At the DFT-PBEsol level, Zr$_3$Ti$_6$CN$_2$ in C2/m shows a N(E) within ~0.4 eV of E$_F$ of 0.718 states/eV per atom.
At the DD-RSH-CAM level, SnSiS4 in I-4 shows a computed energy band gap of 3.9 eV.
According to DFT-PBEsol, RbCsSc2Te4 in P-6m2 has a θ$_D$ from the mean sound velocity of 197.1 K.
According to sX-LDA, CsRbSe in P4/nmm has an average volume per atom of 39 Å^3/atom.
According to DFT-HSE06, Rb$_2$LiBi in Cmcm has a lowest optical-branch frequency at the BZ center (negative for an imaginary mode) of 38.94 cm⁻¹.
At the OFR2 level, Cu$_2$ZnAl in Fm$\bar{3}$m (on the lattice of Ir2ZnAl) shows a N(E) within ~0.2 eV of E$_F$ of 0.181 states/eV per atom and a mean Fermi velocity ⟨v$_F$⟩ of 13.82 10⁵ m/s.
When YVO4 (I41/a) is measured, the highest zone-centre phonon is 829.4 cm⁻¹ (Raman scattering). According to DFT-r2SCAN, scheelite-type YVO4 in I41/a (remark: without LO-TO splitting) has a highest-frequency Γ mode without LO–TO splitting of 848 cm⁻¹.
According to revTPSS, ordered AlAs$_{0.8}$Sb$_{0.2}$ in R3m (remark: doubtful: it includes the strain energy of another functional's geometry) has a heat of formation of -0.4 eV atom⁻¹.
At the DFT-PBEsol level, ordered Mg$_{0.75}$Hg$_{0.25}$Se in R$\bar{3}$m shows a lowest optical-branch frequency at the BZ center (negative for an imaginary mode) of -33.24 cm⁻¹.
At the DFT-HSE06 level, WRuIrCu in Pmmm shows a lowest optical-branch frequency at the BZ center (negative for an imaginary mode) of 55.65 cm⁻¹.
According to PET-MAD-S 1.6 (machine-learned potential), Sc$_5$Pd in C2/m has a B$_0$ of 59 GPa.
Experiment gives NbSe2 (P63/mmc) a volume of 21.44 Å³/atom (diffraction). At the r2SCAN+rVV10 level, 2H-NbSe2 in P63/mmc shows an average volume per atom of 22 Å^3/atom.
At the DFT-PBEsol level, Hf$_3$S in R$\bar{3}$c shows an average volume per atom of 20 Å^3/atom.
At the PET-OMat-S (machine-learned potential) level, Sc3AgIn2 in P4/mmm shows an average volume per atom of 22 Å^3/atom.
According to OFR2, HfZrCN in R3m has an average volume per atom of 12 Å^3/atom.
In the lab, unstrained ZnS (wurtzite 2H, P63mc) shows a density of 4.09 g/cm³ (X-ray density). In the lab, unstrained ZnS (wurtzite, P63mc) shows a = 3.811, c = 6.234 Å (artificial material, X-ray diffraction). According to DFT-r2SCAN, hexagonal zinc sulfide (-1.5% uniaxial strain along [1-100]) has a lattice parameter a of 3.768 angstrom, a c-axis lattice parameter of 6.258 angstrom, a calculated density of 4.161 g/cm³, an avg. NN distance r$_{NN}$ of 2.326 angstrom, a shortest bond length from S to its first coordination sphere of 2.326 angstrom and a d$_{max}$ from S to its first coordination shell of 2.333 angstrom.
According to DFT-r2SCAN, BeMgSi2P4 in I-4 (remark: without LO-TO splitting) has a highest-frequency Γ mode without LO–TO splitting of 519 cm⁻¹.
At the DFT-PBEsol level, CaNi$_2$Sn$_2$O$_7$ in I4/mmm (remark: not the ground state) shows a N(E) within ~0.4 eV of E$_F$ of 0.157 states/eV per atom, a spin polarization near E$_F$ of -23.11 %, a shear modulus (VRH average) of 58.44 GPa, an E$_{VRH}$ of 155.8 GPa, an elastic constant C$_{11}$ of 279.9 GPa and an elastic constant C$_{12}$ of 131.0 GPa.
According to PBEsol+DMFT, Ni$_8$Sn in I4/mmm (+3% biaxial strain in the (001) plane) has a largest persistent d-electron local moment in the paramagnet of 0.264 μ_B, a maximum short-time (τ = 0) d-shell moment of 1.031 μ_B and a quasiparticle mass enhancement 1/Z of 2.076.
According to DFT-r2SCAN, CsRbTe in F$\bar{4}$3m (remark: without LO-TO splitting) has a highest-frequency Γ mode without LO–TO splitting of 77 cm⁻¹.
According to DFT-r2SCAN, NiCoS$_2$ in R$\bar{3}$m has a heat of formation of -0.3 eV atom⁻¹.
According to DFT-r2SCAN, Ru$_3$RhSn$_8$ in P422 (+2% biaxial strain in the (100) plane, other dimensions held) has a N(E) within ~0.4 eV of E$_F$ of 0.550 states/eV per atom, a total energy per atom referenced to zero strain of 13.98 meV/atom and an average in-plane stress (tensile positive) of 5.394 GPa.
According to DFT-PBEsol, TiZnGe in P$\bar{6}$m2 has a B$_0$ of 124 GPa.
According to DFT-PBEsol, YSc2In2N5 in I4/mmm has an elastic constant C$_{13}$ of 112.7 GPa, an elastic constant C$_{33}$ of 321.5 GPa, an elastic constant C$_{44}$ of 123.0 GPa, a Voigt-Reuss-Hill Poisson ratio ν$_{VRH}$ of 0.232, a longitudinal wave velocity of the polycrystalline aggregate of 7.325 km s⁻¹ and a polycrystalline shear wave velocity of 4.325 km s⁻¹.
At the BEEF-vdW level, PbZn$_3$TeSe$_3$ in Pm (remark: doubtful: the result may have an error that comes from the set-up or the analysis) shows a lowest optical-branch frequency at the BZ center (negative for an imaginary mode) of 12.01 cm⁻¹.
At the DFT-r2SCAN level, Ta$_3$V$_3$CN$_2$ in P3m1 shows a ρ$_{ph}$(300 K) in the ab plane of 31.04 uOhm cm, a c-axis ρ$_e$-ph at room temperature of 26.48 uOhm cm, an electron-phonon coupling strength λ of 0.475 and a conduction-electron mean free path at room temperature of 4.512 nm.
According to DFT-PBEsol, In$_2$TiF$_6$ in C2/m (+4.5% shear strain between [001] and [010]) has a lowest optical-branch frequency at the BZ center (negative for an imaginary mode) of 31.00 cm⁻¹, a ⟨ε$_∞$⟩ of 4.007 and a polarization-averaged long-wavelength refractive index of 2.002.
At the DFT-r2SCAN level, TaSi in Pnma shows a calculated density of 11.45 g/cm³, an avg. NN distance r$_{NN}$ of 2.494 angstrom, a lattice parameter a of 6.403 angstrom, a lattice constant b of 3.824 angstrom, a c-axis lattice parameter of 4.952 angstrom and a mean bond length between the Ta site and its 7 nearest neighbours of 2.637 angstrom.
At the MS1 level, MnTe$_5$ in P2/m shows a net spin moment of 0.0 μ_B/atom.
According to SevenNet-l3i5 (machine-learned potential), K2CaGeO4 in I-4 has a B$_0$ of 42 GPa.
At the r2SCAN+D3(BJ) level, VTi$_2$Se$_6$ in R$\bar{3}$ (on the lattice of SnTi2Se6) shows an avg. NN distance r$_{NN}$ of 2.567 angstrom and a mean bond length between the V site and its 6 nearest neighbours of 2.565 angstrom.
According to PBEsol0, Mg$_2$Pb$_3$S$_5$ in R$\bar{3}$m (+2% uniaxial strain along [1-100]) has a computed minimum direct band gap of 1.749 eV, a total energy per atom referenced to zero strain of 1.988 meV/atom and an axial stress under uniaxial loading (tensile positive) of 1.429 GPa.